TiFe [Pm-3m]
functional: r²SCAN
atomic volume: 13 A^3/atom
measured: volume 13.18 Å³/atom (diffraction)

BaLa9Al2N8 [P4mm]
functional: r²SCAN
atomic volume: 21 A^3/atom

Al₃H₄C₂(PO₄)₃ [P1̄]
functional: HSE
atomic volume: 14 A^3/atom

Mg3ZnTe4 [I-42m]
functional: r2SCAN+rVV10
atomic volume: 32 A^3/atom

BaNiO₂ [Cmcm]
functional: r²SCAN
atomic volume: 16 A^3/atom
measured: volume 15.66 Å³/atom (diffraction)

Cs₂LiLuCl₆ [Fm3̄m]
functional: r²SCAN
atomic volume: 28 A^3/atom

Hf9AlSi4 [Fmmm]
functional: r²SCAN
atomic volume: 19 A^3/atom

TlBiMoO₅ [P1̄]
functional: r²SCAN
atomic volume: 18 A^3/atom

Dy2O3 [R-3m]
functional: GGA-PBEsol
atomic volume: 13 A^3/atom
measured: Dy2O3 (Ia-3): volume 15.01 Å³/atom (diffraction)

aluminum antimonate [P2₁2₁2]
functional: r2SCAN+rVV10
atomic volume: 10 A^3/atom

RbTaTeO₆ [P3̄1c]
functional: r²SCAN
atomic volume: 17 A^3/atom

Cu₇HfGeMo₃O₂₀ [P1]
functional: HSE
atomic volume: 14 A^3/atom

Y₂ScPtC [Cmcm]
functional: r²SCAN
atomic volume: 20 A^3/atom

Ba₂GaTaO₆ [P6₃mc]
functional: r²SCAN
atomic volume: 13 A^3/atom

tantalum digermanide [Pnma]
functional: r²SCAN
atomic volume: 17 A^3/atom
measured: TaGe2 (P6222): volume 15.79 Å³/atom (diffraction)

La5AuTe4 [I4/m]
functional: r2SCAN+rVV10
atomic volume: 33 A^3/atom

Pt₃Al₂Si₄ [P3̄m1]
functional: r²SCAN
atomic volume: 16 A^3/atom

CoRhGa₂ [P4/mmm]
functional: r²SCAN
atomic volume: 13 A^3/atom

HfTi2SbN2 [P63/mmc]
functional: r²SCAN
atomic volume: 13 A^3/atom

TaCu6Ga6 [Immm]
functional: GGA-PBEsol
atomic volume: 13 A^3/atom

Rb2NaRuBr6 [P21/c]
functional: r2SCAN+rVV10
atomic volume: 30 A^3/atom

Ti₇C₅As₄ [R3̄m]
functional: r²SCAN
atomic volume: 13 A^3/atom

TiNb₆Se₁₃ [P2₁/m]
functional: r2SCAN+rVV10
atomic volume: 22 A^3/atom

Y₃Sc₇O₁₄ [P1]
functional: r²SCAN
atomic volume: 12 A^3/atom